Simulation summary

Formula	Space group	Case	Theory	Remark	Result	experiment
InWO4	P-1	(100) surface	r2SCAN	on (100), next to In	dissociative chemisorption energy of H2 with fragments on neighbouring sites at the r²SCAN level 0.99 eV	-
tetragonal HfTa2N	P4/nmm	-	HSE06	-	theoretical electronic band gap 0.00 eV	-
trigonal MgGeTeO6	P-31c	-	HSE06	-	theoretical min. direct gap 5.00 eV; calculated density 5.47 g/cm^3; decomposition energy (negative if stable) -10 meV/atom	-
orthorhombic Ca3Ni2Al9 (031)	Immm	NSP calculation	r2SCAN+rVV10	-	workfunction 3.61 eV	-
orthorhombic MgFeSiO4	Pnma	-	r2SCAN+U	-	calculated density 3.81 g/cm^3; decomposition energy (negative if stable) 0 meV/atom	-
HoRuSi2	P21/m	(100) surface	r2SCAN	-	E_surf 1.54 J m-2	-
monoclinic strontium dialuminate (SrAl4O7)	C2/c	(100)-oriented surface	r2SCAN	-	valence band maximum below the vacuum level 5.47 eV	-
Cs15RbTa8I48	F-43m	-	HSE06	-	theoretical electronic band gap 0.99 eV	-
Li2CuSn	F-43m	-	r2SCAN	-	theoretical electronic band gap 0.00 eV	-
Li2CaHfF8	I-4	-	r2SCAN	-	cell volume per atom 11.3 Å³/atom	volume 11.43 Å³/atom (diffraction)
triclinic Zn15PdO12S4	P1	-	r2SCAN	-	calculated density 5.38 g/cm^3; decomposition energy (negative if stable) 143 meV/atom; energy of cohesion 3.53 eV per atom	-
orthorhombic K2GeAs2	Ibam	-	r2SCAN+rVV10	-	magnetization M 0.00 μB/atom	-
cubic Co3Al3Si4	Im-3m	-	r2SCAN	-	cell volume per atom 13.0 Å³/atom	-
TeSO4	Cc	Ag on Te's site	r2SCAN, against HSE06's band edges	-	distance of the deepest charge transition level from the closer band edge 1.67 eV	-
tetragonal BaBeS2	I-42d	-	HSE06	-	magnetization M 0.00 μB/atom	-
tetragonal Ba3Lu2O6	I4/mmm	-	r2SCAN+rVV10	-	bulk modulus B 100 GPa	-
monoclinic BaPt2P3	P21/c	-	r2SCAN+rVV10	-	theoretical electronic band gap 0.17 eV	-
BaY2O4	Pnma	-	HSE06	-	theoretical electronic band gap 4.85 eV	-
monoclinic BiInTa2O8	P2/c	-	r2SCAN	-	energy gain on self-trapping of an excess electron 0.16 eV; depth of the electron polaron state below the conduction band minimum 0.74 eV; E_CBM − E_level for an electron self-trapped on tantalum 0.74 eV	-
tetragonal LaCu2Sb2	P4/nmm	-	r2SCAN+rVV10	-	shear modulus G 27 GPa; elastic modulus 73 GPa	-
cubic Sr3ZnO	Pm-3m	-	r2SCAN	-	largest atom-resolved magnetic moment 0.11 μB; saturation magnetization 0.00 T; abs((N_↑ − N_↓)/(N_↑ + N_↓)) at E_F 0.00 %; ferromagnetic stabilization energy relative to the lowest competing magnetic order -8 meV per magnetic atom	-
orthorhombic Ho(TeO3)Cl	Pnma	-	r2SCAN+rVV10	4f moments left out	magnetization M 0.00 μB/atom	-
tetragonal Ni2MnGa	I4/mmm	-	r2SCAN	-	largest atom-resolved magnetic moment 3.63 μB; saturation magnetization 1.15 T; abs((N_↑ − N_↓)/(N_↑ + N_↓)) at E_F 0.00 %; ferromagnetic stabilization energy relative to the lowest competing magnetic order 57 meV per magnetic atom	Ni2MnGa (14M martensite): saturation magnetisation 0.603 T (nominal composition); Ni2MnGa (tetragonal martensite): ordered moment 2.83 μB (for Mn, extrapolated to 0 K by fit, polarised neutron scattering)
MoPd7	C2/m	-	r2SCAN	-	bulk modulus B 204 GPa	-